Simulation summary

scheelite-type LuVO$_4$, [001], [100] shear strain component = +1.5% by r2SCAN → theoretical minimum direct band gap 2.904 eV; vs measured: unstrained LuVO4 (I41/amd): band gap = 3.79 eV (normal-incidence reflectance maximum)